Simulation summary

tetragonal Al2AsInP2 (space group I-4m2)
functional: DFT (LDA)
volume: 22.2 Å³ per atom

trigonal RhRu2 (space group P-3m1)
functional: DFT-PBEsol
resistivity at 300 K: 8.5 μΩ cm

rock-salt CNb, P = 10 GPa
functional: DFT-PBEsol
resistivity at 300 K: 15.3 μΩ cm
expt.: CNb (Fm-3m) at ambient pressure: resistivity = 35 μΩ cm (295 K, handbook value)

Si2GeSn (space group P-4m2), -1% biaxial strain in the (001) plane
functional: GFN1-xTB (tight binding)
volume: 24.7 Å³ per atom

tetragonal AlAs4Ga2In (space group P-4m2), same cell size and shape as InGa2AlP4
functional: GLLB-SC
hole mass (harmonic mean over directions): 0.193 m_e

rhombohedral LiSe2Y (space group R-3m)
functional: DFT (LDA)
theoretical band gap: 1.31 eV

2H-S2Sn (space group P-3m1), -2.25% [1-100] uniaxial strain
functional: PBE+D3(BJ)
shear modulus (Hill average): 23.35 GPa
Young's modulus (Hill average): 57.99 GPa
energy relative to the unstrained cell: 4.332 meV/atom
uniaxial stress, positive in tension: -2.654 GPa
Poisson's ratio (Hill average): 0.242

cubic MoNb (space group Pm-3m), superlattice with 1/1 periodicity
functional: MACE-MPA-0 (machine-learned potential)
shear modulus (Hill average): 70.81 GPa
Young's modulus (Hill average): 194.4 GPa
Poisson's ratio (Hill average): 0.373
longitudinal speed of sound in a polycrystal: 6.130 km/s
transverse speed of sound in a polycrystal: 2.763 km/s
elastic Debye temperature: 361.4 K
expt.: Nb0.5Mo0.5 (alloy, bcc, Im-3m): Debye temperature = 380 K (calorimetric)

body-centered cubic Nb, -3% [110] uniaxial strain
functional: DFT-PBEsol
remark: doubtful
energy relative to the unstrained cell: 3.457 meV/atom

B11 TiAu (space group P4/nmm)
functional: rev-vdW-DF2
energy of formation: -0.49 eV per atom

Heusler ZrNi2Ga (space group Fm-3m)
functional: DFT (LDA)
density of states within about 0.2 eV of the Fermi level: 0.769 states/eV per atom
mean Fermi velocity: 3.404 10⁵ m/s

ε-H2Ti (space group I4/mmm)
functional: DFT-r2SCAN
volume: 7.1 Å³ per atom
expt.: volume = 7.25 Å³/atom (diffraction)

monoclinic Ga2S3 (space group Cc)
functional: PET-OMAD-S (machine-learned potential)
remark: without LO-TO splitting
top optical phonon: 393 cm⁻¹
expt.: highest zone-centre phonon = 411 cm⁻¹ (powder, infrared spectroscopy)

C15 Mo2Zr
functional: DFT-PBEsol
lattice constant a: 7.530 Å
density: 8.808 g/cm³
mean distance to the nearest neighbour: 2.816 Å
shortest distance from Mo to its first shell of neighbours: 2.662 Å
longest distance from Mo to its first shell of neighbours: 2.662 Å
expt.: a = 7.548 Å (diffraction), density = 8605 kg/m³, or 8.605 g/cm³ (C15 Laves, polycrystal, X-ray density)

trigonal N2ScY (space group P3m1)
functional: DFT (LDA)
lowest optical phonon at the zone centre (negative if imaginary): 228.8 cm⁻¹
mean electronic relative permittivity: 7.253
long-wavelength refractive index (mean over directions): 2.693

zinc-blende SeZn, P = 1 GPa
functional: PET-OMAD-S (machine-learned potential)
shear modulus (Hill average): 27.74 GPa
Young's modulus (Hill average): 73.12 GPa
elastic constant C11: 89.43 GPa
elastic constant C12: 55.62 GPa
elastic constant C44: 38.67 GPa
Poisson's ratio (Hill average): 0.318
expt.: SeZn (F-43m) at ambient pressure: shear modulus = 29.1 GPa, Young's modulus = 75.4 GPa (polycrystal, ultrasonic pulse-echo overlap), Poisson's ratio = 0.28 (polycrystal, CVD); SeZn (cubic, F-43m) at ambient pressure: C11 = 81 GPa (293 K); SeZn (zinc blende, F-43m) at ambient pressure: C12 = 52.4 GPa, C44 = 39.84 GPa

trigonal CaMg2Sb2 (space group P-3m1)
functional: GW (G0W0 from PBEsol)
theoretical smallest direct gap: 1.992 eV

c-BN, -4.5% (001) biaxial strain
functional: SevenNet-0+D3(BJ) (machine-learned potential)
lowest optical phonon at the zone centre (negative if imaginary): 809.2 cm⁻¹

trigonal Cd2MgS3 (space group P3m1)
functional: DFT-PBEsol
volume: 24.0 Å³ per atom

α-CsF2H (space group I4/mcm)
functional: HSE06@PBE
theoretical band gap: 8.75 eV

trigonal BaGaGeH (space group P3m1)
functional: MS2
volume: 21.1 Å³ per atom

tetragonal N4TiZr3 (space group P4/mmm), same cell size and shape as HfZr3N4
functional: DFT-PBE
density of states within about 0.2 eV of the Fermi level: 0.399 states/eV per atom

NaI (space group Fm-3m)
functional: PET-OMAD-S (machine-learned potential)
volume: 32.9 Å³ per atom
expt.: volume = 33.90 Å³/atom (diffraction)

cubic Al2NbTa (space group Fm-3m)
functional: DFT-PBEsol
remark: without LO-TO splitting
top optical phonon: 300 cm⁻¹

calcite CaCO3 (space group R-3c), +1.6% biaxial strain in the (0001) plane
functional: HSE06@PBE
theoretical band gap: 7.26 eV

hexagonal Ag3Cu3Sn2 (space group P-6m2)
functional: DFT-PBEsol
remark: without LO-TO splitting
top optical phonon: 193 cm⁻¹

BeZnS2 (space group P-4m2)
functional: DFT-PBEsol
elastic Debye temperature: 476.5 K

antifluorite Li2Te, +2.4% [111] uniaxial strain
functional: DFT-PBE
mean electron mass: 0.36 electron masses

rhombohedral HgSe2Zn (space group R3m)
functional: Stillinger-Weber (force field)
shear modulus (Hill average): 22.44 GPa
Young's modulus (Hill average): 59.75 GPa
elastic constant C11: 100.6 GPa
elastic constant C12: 46.98 GPa
elastic constant C13: 38.57 GPa
elastic constant C33: 84.48 GPa

sphalerite-type CdTe, -1.5% (110) biaxial strain
functional: DFT-PBEsol
theoretical band gap: 0.60 eV
expt.: unstrained CdTe (cubic, F-43m): band gap = 1.45 eV

Al (space group Fm-3m), at 15 GPa
functional: DFT-r2SCAN
resistivity at 300 K: 1.2 μΩ cm
expt.: Al (Fm-3m) at ambient pressure: resistivity = 2.8 μΩ cm (bulk value)

TiRhAl2 (space group P-6m2)
functional: PET-MAD-S 1.6 (machine-learned potential)
lowest optical phonon at the zone centre (negative if imaginary): 120.8 cm⁻¹